DFT results

At the HSE06 level, La2P4O13 in C2221 shows a theoretical direct band gap of 7.39 eV.
At the HSE06 level, Al2Ca3O6 in R-3, #148 shows a theoretical direct band gap of 5.23 eV.
According to HSE06, GaZnAgSe3 in Cm, #8 has a theoretical direct band gap of 1.18 eV and a theoretical fundamental gap including spin–orbit effects of 1.14 eV.
According to HSE06, Pb5Sb3O12F in P6_3/m, #176 has a theoretical direct band gap of 3.89 eV.
At the HSE06 level, YBiV2O8 in I-4m2 shows a theoretical direct band gap of 4.39 eV and a theoretical fundamental gap including spin–orbit effects of 3.91 eV. Experiment gives Bi0.5Y0.5VO4 (alloy, I41/amd) a band gap of 2.7 eV (diffuse reflectance onset).
At the HSE06 level, ZnMg3S4 in P-43m, #215 shows a theoretical direct band gap of 4.12 eV.
According to HSE06, ZnLaPO in P4/nmm, #129 has a theoretical direct band gap of 1.48 eV, a theoretical fundamental gap including spin–orbit effects of 1.44 eV, a mass density of 5.74 g/cm^3 and a signed distance to the hull of all other phases (positive above) of -102 meV per atom. In the lab, it shows a band gap of 1.5 eV (approximate).
According to HSE06, ferroelectric perovskite TiCdO3 in Pna2_1, #33 has a theoretical direct band gap of 3.98 eV. Experimentally, TiCdO3 (Pnma) has a band gap of 2.8 eV (powder, diffuse reflectance).